## beta-elemental tin in I41/amd, No. 141, -0.8% biaxial strain in the (100) plane
LAK results
volume: 29.7 Å³ per atom
experiment: unstrained Sn (I41/amd): volume 27.05 Å³/atom (diffraction)

## magnesium metagermanate ilmenite, -3% biaxial strain in the (10-10) plane
OFR2 results
volume: 9.3 Å³ per atom
experiment: unstrained MgGeO3 (R-3): volume 9.67 Å³/atom (diffraction)

## LiInS2 in R-3m
TM results
volume: 18.3 Å³ per atom
experiment: LiInS2 (Pna21): volume 22.43 Å³/atom (diffraction)

## SrMgZn2H7F in Amm2, No. 38
GGA-PBEsol results
volume: 10.9 Å³ per atom

## germanium(II) selenide (GeSe) in P3m1, No. 156
SCAN+rVV10 results
volume: 26.4 Å³ per atom
experiment: GeSe (Pnma): volume 22.57 Å³/atom (diffraction)

## cubic perovskite potassium zinc trifluoride, at 15 GPa
HSE results
volume: 11.8 Å³ per atom
experiment: KZnF3 (Pm-3m) at ambient pressure: volume 13.29 Å³/atom (diffraction)

## Pb6MgSe7 in I4/mmm
GGA-PBEsol results
volume: 27.5 Å³ per atom

## ordered TaMo0.5W0.5C in P3m1, No. 156
MACE-MPA-0 (machine-learned potential) results
volume: 13.2 Å³ per atom

## LaTlSe2 in R-3m, No. 166
SevenNet-l3i5 (machine-learned potential) results
volume: 32.8 Å³ per atom

## zinc-blende ZnSe in F-43m
r2SCAN+D3(BJ) results
volume: 22.4 Å³ per atom
experiment: volume 22.55 Å³/atom (diffraction)

## SrPdPt2O6 in Cmmm, No. 65, +4.5% biaxial strain in the (100) plane
GGA-PBEsol results
volume: 12.8 Å³ per atom

## Zr2PtH2 in I4/mmm, No. 139
vdW-DF2 results
volume: 14.0 Å³ per atom

## Ba2ZnSn in Fm-3m, No. 225
MS1 results
volume: 36.4 Å³ per atom

## KLiRbIrH6 in F-43m, No. 216
DFT-LDA results
volume: 13.3 Å³ per atom

## KLi5F6 in C2/m, No. 12
PBEsol+D3(BJ) results
volume: 9.8 Å³ per atom

## Y3Au2Ge in P4/mmm, No. 123
r²SCAN results
volume: 23.0 Å³ per atom

## HfGa2 in Cmcm, No. 63
TM results
volume: 17.4 Å³ per atom
experiment: HfGa2 (I41/amd): volume 17.36 Å³/atom (diffraction)

## Li3BiSe3S in Cm, No. 8
BEEF-vdW results
volume: 25.6 Å³ per atom

## TaNiCo4 in F-43m, No. 216
PET-OMat-S (machine-learned potential) results
volume: 12.0 Å³ per atom

## Ru2NiAl3 in P4/mmm
r²SCAN results
volume: 12.8 Å³ per atom

## NbAl in C2/m, No. 12
HSE results
volume: 16.6 Å³ per atom

## K4IBrCl2F4 in Amm2
r²SCAN results
volume: 24.0 Å³ per atom

## ordered Ba0.5Sr0.5Ga2O4 in P-31m, No. 162
r2SCAN+D4 results
volume: 14.4 Å³ per atom

## RuPt in P4/mmm, No. 123
DFT-LDA results
volume: 13.9 Å³ per atom